Simulation summary

Q: What does r2SCAN give for Co3Ni4Cu3 (space group P3m1) (-2% biaxial strain in the (0001) plane)?
A: The volume per atom is 10.5 Å³/atom.

Experiment gives unstrained NaNO3 (R-3c) a volume of 12.48 Å³/atom (293 K, diffraction).
Q: What does r2SCAN give for nitratine (NaNO₃) (+1% uniaxial strain along [11-20])?
A: The volume per atom is 12.1 Å³/atom.

Task: estimate the LDA result for trigonal WMo₃N₄ (space group P3m1) (P3m1 order with 12% unlike pairs).
Answer: volume per atom 9.7 Å³/atom

Task: estimate the MACE-MPA-0 (machine-learned potential) result for monoclinic Ru₂FeNi (space group C2/m) (-1.2% biaxial strain in the (001) plane).
Answer: volume per atom 12.6 Å³/atom

Task: estimate the r2SCAN+rVV10 result for trigonal Mo₂SeTe₃ (space group P3m1).
Answer: volume per atom 24.3 Å³/atom

Task: estimate the PBE result for monoclinic Sr₂HfSnO₆ (space group C2/m) (at 12 GPa).
Answer: volume per atom 12.9 Å³/atom

Task: estimate the MACE-MPA-0 (machine-learned potential) result for ScTaO4 (space group P-4m2).
Answer: volume per atom 10.8 Å³/atom

Q: What does r2SCAN+D3(BJ) give for trigonal WMoS₃Se (space group P3m1)?
A: The volume per atom is 18.5 Å³/atom.

Task: estimate the MACE-MPA-0 (machine-learned potential) result for tetragonal Pb₂CoMgO₄ (space group P4/mmm) (remark: doubtful: it relaxed to a cell whose proportions differ from the given one's by over 8%).
Answer: volume per atom 16.1 Å³/atom

Task: estimate the r2SCAN result for HfTiNb2N4 (space group P2/m) (-1.5% biaxial strain in the (001) plane).
Answer: volume per atom 10.5 Å³/atom

Task: estimate the PBEsol result for tetragonal BeZnSnGeP₄ (space group I-4).
Answer: volume per atom 19.6 Å³/atom

Task: estimate the PBE result for tetragonal NaGaSe₂ (space group I4/mcm).
Answer: volume per atom 23.8 Å³/atom